Computed values

DFT-PBEsol gives TaPtSe₄ in No. 10 (under an applied pressure of 6 GPa) a D(E) averaged from about 0.2 eV below to about 0.2 eV above EF of 0.591 states/eV per atom.

PBE+D3(BJ) predicts that 1T-TiSe2 in P-3m1 has a D(E) averaged from about 0.2 eV below to about 0.2 eV above EF of 0.316 states/eV per atom and an average Fermi velocity of 4.185 10⁵ m/s.

BLYP predicts that half-Heusler YNiBi in No. 216 has a V/N of 23.6 Å³/atom.

DFT-PBE predicts that open-framework Si (Si24) in No. 63 (under an applied pressure of 6 GPa) has a length of lattice vector a of 3.763 Å, a lattice parameter b of 10.57 Å, a unit-cell edge length c of 12.41 Å, a crystal density of 2.268 g cm⁻³, an average nearest-neighbor distance of 2.300 Å and a min. Si–1NN distance of 2.297 Å. Measurements on Si (Cmcm) find a = 3.818, b = 10.692, c = 12.637 Å (powder X-ray diffraction, on the paper's own axes). Measurements on Si (Si24, Cmcm) at ambient pressure find a density of 2.163 g/cm³.